Calculated properties

Q: What does MACE-MPA-0 (machine-learned potential) give for trigonal BaCaOsO6 (P3, No. 143)?
A: The transverse elastic wave velocity in the polycrystal is 2.233 km/s and the Debye temperature derived from elastic moduli is 309.3 K.

Task: estimate the r2SCAN result for cubic ScPdPtSn (F-43m, No. 216).
Answer: D(E) averaged from about 0.2 eV below to about 0.2 eV above E_F 0.444 states/eV per atom, mean Fermi speed 5.911 10⁵ m/s, intraband plasma frequency ω_p (isotropic average) 4.954 eV and mean ρ_0 × λ over crystal directions 13.07 10⁻¹⁶ Ω m²

Q: What does r2SCAN give for CaPd3B (P4mm) (+4.5% shear strain between [001] and [110])?
A: The frequency of the lowest Γ-point optical mode (negative values denote imaginary frequencies) is 109.7 cm⁻¹.

Q: What does HSE06 give for rhombohedral Ti2CuAl3 (R-3m, No. 166) (under biaxial strain of +0.75% in the (11-20) plane)?
A: The D(E) averaged from about 0.2 eV below to about 0.2 eV above E_F is 0.234 states/eV per atom, the degree of spin polarisation around E_F is -60.80 %, the largest local spin magnetic moment μ_spin is 0.867 μB, the elastic strain energy is 1.502 meV atom⁻¹ and the average in-plane stress (tensile positive) is 2.069 GPa.

Task: estimate the HSE06 result for orthorhombic iron monoaluminide (Imma, No. 74) (remark: doubtful: it relaxed to a cell whose proportions differ from the given one's by over 8%).
Answer: V/N 13.3 Å³/atom
As measured, FeAl (Pm-3m) has a volume of 12.32 Å³/atom (diffraction).

Task: estimate the PBEsol result for trigonal Pb4Bi (P-3m1, No. 164).
Answer: D(E) averaged from about 0.2 eV below to about 0.2 eV above E_F 0.573 states/eV per atom

Q: What does PBEsol give for rhombohedral YSc2In2N5 (R-3m, No. 166) (under biaxial strain of -2.25% in the (0001) plane)?
A: The elastic strain energy is 17.60 meV atom⁻¹ and the average in-plane stress (tensile positive) is -10.29 GPa.

Task: estimate the PBEsol result for cubic NbW (Pm-3m, No. 221).
Answer: ΔE_f -0.04 eV per atom

Q: What does OFR2 give for tetragonal PdCu2Al3 (P4/mmm, No. 123)?
A: The V/N is 13.2 Å³/atom.

Q: What does OFR2 give for tetragonal Mn2Mo (I4/mmm, No. 139) (remark: doubtful)?
A: The D(E) averaged from about 0.2 eV below to about 0.2 eV above E_F is 1.487 states/eV per atom, the mean Fermi speed is 1.987 10⁵ m/s, the degree of spin polarisation around E_F is 63.77 % and the largest local spin magnetic moment μ_spin is 1.784 μB.

Q: What does r2SCAN give for trigonal Ga2Al4P3As3 (P3m1, No. 156)?
A: The V/N is 21.6 Å³/atom.

Task: estimate the LDA result for trigonal Hg3SSe2 (P3m1, No. 156) (-2.4% [11-20] uniaxial strain).
Answer: V/N 26.8 Å³/atom

Task: estimate the r²SCAN+rVV10 result for tetragonal YCu2Si2 (I4/mmm, No. 139).
Answer: ΔE_f -0.65 eV per atom

Q: What does HSE06 give for orthorhombic Na2HgBrCl3 (Amm2, No. 38) (remark: doubtful: it includes the strain energy of another functional's geometry)?
A: The excess enthalpy over a mechanical mixture of Cmmm Na2HgBr4 and Cmmm Na2HgCl4 is -6.662 meV atom⁻¹.

Q: What does vdW-DF-cx give for tetragonal BaCa2Mg (P4/mmm, No. 123)?
A: The D(E) averaged from about 0.2 eV below to about 0.2 eV above E_F is 1.367 states/eV per atom and the mean Fermi speed is 2.561 10⁵ m/s.

Task: estimate the DD-RSH-CAM result for ZnTe (F-43m) (+2.4% uniaxial strain along [001], other dimensions held).
Answer: calculated E_g^dir 2.240 eV
In experiments on unstrained ZnTe (sphalerite, F-43m), the band gap is 2.25 eV (at Γ).